HISS run on Zr2Ni2GeSb in I-42d, (110) surface, 6.3 Å film finished: density of electronic states g(E) within roughly 0.2 eV on either side of the Fermi level = 0.214 states/eV per atom
BEEF-vdW run on PdAgSn2, (11-20) film, about 10 Å thick, with Ga for the outermost Sn finished: density of electronic states g(E) within roughly 0.2 eV on either side of the Fermi level = 0.480 states/eV per atom
HSE06 run on AuCu2Zn (110) in Pmmm, thickness t = 4.4 Å (remark: doubtful) finished: density of electronic states g(E) within roughly 0.2 eV on either side of the Fermi level = 0.275 states/eV per atom
r2SCAN run on CaCoNiSi2 in I-4m2 finished: density of electronic states g(E) within roughly 0.2 eV on either side of the Fermi level = 0.689 states/eV per atom
HSE06 run on Nb2PtGa3 in P63/mmc, (10-10) surface, 13.4 Å film finished: density of electronic states g(E) within roughly 0.2 eV on either side of the Fermi level = 0.371 states/eV per atom
r2SCAN run on Fe2Co3 in R-3m finished: density of electronic states g(E) within roughly 0.2 eV on either side of the Fermi level = 0.517 states/eV per atom, spin polarization around the Fermi energy = -51.89 %, maximum atom-resolved spin moment = 2.989 μ_B, μ_orb of the most magnetic element = 0.052 μ_B
LDA run on HfCu2 in P6/mmm finished: density of electronic states g(E) within roughly 0.2 eV on either side of the Fermi level = 0.480 states/eV per atom, mean carrier speed at the Fermi energy = 4.519 10⁵ m/s
HSEsol run on Ru2Pt3 (10-11) in R-3m, thickness t = 7.0 Å finished: density of electronic states g(E) within roughly 0.2 eV on either side of the Fermi level = 0.791 states/eV per atom
BEEF-vdW run on VSn2Se6 in C2/m, sheet, 2 layers thick finished: density of electronic states g(E) within roughly 0.2 eV on either side of the Fermi level = 0.403 states/eV per atom, spin polarization around the Fermi energy = 76.87 %, maximum atom-resolved spin moment = 1.221 μ_B
BEEF-vdW run on Ba8Mg in I4/mmm finished: density of electronic states g(E) within roughly 0.2 eV on either side of the Fermi level = 1.361 states/eV per atom
PBEsol run on Sc3Rh in Pnma, (010) surface, 8.4 Å film finished: density of electronic states g(E) within roughly 0.2 eV on either side of the Fermi level = 1.456 states/eV per atom
HSE06 run on Ir3PtAl4 (110) in P4/mmm, thickness t = 6.2 Å finished: density of electronic states g(E) within roughly 0.2 eV on either side of the Fermi level = 0.448 states/eV per atom
PBEsol run on Ni2InTe in Pbcm, (100) surface, 7.9 Å film (remark: doubtful) finished: density of electronic states g(E) within roughly 0.2 eV on either side of the Fermi level = 0.660 states/eV per atom
PBEsol run on MgAuCu2 in I4/mmm finished: density of electronic states g(E) within roughly 0.2 eV on either side of the Fermi level = 0.294 states/eV per atom, mean carrier speed at the Fermi energy = 10.87 10⁵ m/s
r2SCAN+SOC run on V3Mo4 in I4/mmm finished: density of electronic states g(E) within roughly 0.2 eV on either side of the Fermi level = 0.566 states/eV per atom
r2SCAN run on BaPdP (100) in I4_1md, thickness t = 4.4 Å (remark: doubtful) finished: density of electronic states g(E) within roughly 0.2 eV on either side of the Fermi level = 0.479 states/eV per atom
rev-vdW-DF2 run on La4ZnAl2 (10-11) in R-3m, thickness t = 8.9 Å finished: density of electronic states g(E) within roughly 0.2 eV on either side of the Fermi level = 0.943 states/eV per atom
r2SCAN run on RuZn3, (100) film, thickness of about 7 Å, with substitution of the outermost Zn by Cd finished: density of electronic states g(E) within roughly 0.2 eV on either side of the Fermi level = 0.365 states/eV per atom, spin polarization around the Fermi energy = -13.48 %, maximum atom-resolved spin moment = 0.960 μ_B
LDA run on Nb3Cr (110) in Fm-3m, thickness t = 11.2 Å finished: density of electronic states g(E) within roughly 0.2 eV on either side of the Fermi level = 1.239 states/eV per atom
r2SCAN run on ZrNb2N in P4/nmm finished: density of electronic states g(E) within roughly 0.2 eV on either side of the Fermi level = 0.679 states/eV per atom
PBEsol run on Fe6PdNi5 (010) in Cmmm, thickness t = 10.6 Å finished: density of electronic states g(E) within roughly 0.2 eV on either side of the Fermi level = 0.870 states/eV per atom, spin polarization around the Fermi energy = -55.50 %, maximum atom-resolved spin moment = 2.958 μ_B
WC run on La2NiAgZn in P21/m finished: density of electronic states g(E) within roughly 0.2 eV on either side of the Fermi level = 0.817 states/eV per atom
LDA run on Sc6As2S (110) in C2/m, thickness t = 10.6 Å finished: density of electronic states g(E) within roughly 0.2 eV on either side of the Fermi level = 1.378 states/eV per atom
r2SCAN run on NiPt in P3m1 finished: density of electronic states g(E) within roughly 0.2 eV on either side of the Fermi level = 0.849 states/eV per atom, spin polarization around the Fermi energy = -56.92 %, maximum atom-resolved spin moment = 1.089 μ_B [experimental value: Ni0.5Pt0.5 (alloy, Fm-3m): ordered moment 0.28 μB (for Ni, magnetic diffuse neutron scattering)]